compound	symmetry	case	method	remark	result	expt.
C1 S1 Zr1	C2/m	(001) in-plane biaxial strain of +2%, no out-of-plane cell relaxation	DFT-PBE	-	mean NN distance 1.930 Å; smallest first-neighbour distance of zirconium 2.318 Å; maximum first-shell bond length around zirconium 2.768 Å	-
2H-aluminium nitride	-	[112̄0] axis strained uniaxially by -4.5%	PBE+D3(BJ)	-	calculated Eg^dir 4.091 eV	unstrained AlN (2H, P63mc): band gap = 6.2 eV (direct)
Ag1 Ga1 S4 Zn2	Pmn2₁	constrained to the AgCd₂GaS₄ lattice	DFT-PBEsol	-	effective mass of electrons 0.13 m0	-
K1 O3 Rb1 Sn2	R3̄m	-1% biaxial strain parallel to (0001)	DFT-PBEsol	-	cell volume per atom 21.6 Å³/atom	-
boron nitride	F4̄3m	-	DFT-PBE	-	ρ_calc 3.459 g cm⁻³; mean NN distance 1.570 Å; a-axis length 3.626 Å; avg. NN distance at the B site (4 neighbors) 1.570 Å	density = 3.49 g/cm³ (cubic, polycrystal, compact pressed at 2440 C, no residual graphitic BN, water immersion), a = 3.615 Å (cubic (fcc))
B1 zirconium(IV) carbide	-	-	DFT-PBEsol	-	elastic constant C44 155.4 GPa; VRH Poisson's ratio 0.209; polycrystalline longitudinal sound velocity 8.309 km s⁻¹; transverse sound velocity vt of the polycrystalline aggregate 5.040 km s⁻¹; Debye temperature from elastic wave velocities 709.9 K	C44 = 160 GPa (roughly, at room temperature, from phonon dispersion curves), Poisson's ratio = 0.2, longitudinal speed of sound = 8.24 km/s (298 K), Debye temperature = 700 K (from elastic constants, per gram-atom of alloy)
C5 Ge2 Pb1 Si6	R3m	-	DFT-PBE	doubtful: it includes the strain energy of another functional's geometry	formation enthalpy 0.39 eV/atom	-
Hg4 Pb1 Se5	I4/mmm	at 3 GPa	PET-OMat-S (machine-learned potential)	-	cell volume per atom 24.4 Å³/atom	-
HfWMo2N4	C2/m	-	DFT-r2SCAN	-	smallest first-neighbour distance of tungsten 2.186 Å; maximum first-shell bond length around tungsten 2.233 Å	-
half-Heusler IrMnSb	F4̄3m	[001] axis strained uniaxially by +2.4%	revPBE	-	net magnetization 1.03 μ_B/atom	unstrained IrMnSb (C1_b half-Heusler, F-43m): saturation moment per atom = 1.27 μB
Ge2SiC	P-6m2	at 1 GPa	rev-vdW-DF2	-	cell volume per atom 20.5 Å³/atom	-
rutile TiO2	P42/mnm	-	HSEsol	-	calculated Eg^dir 3.379 eV	smallest direct gap = 3.2 eV (rutile)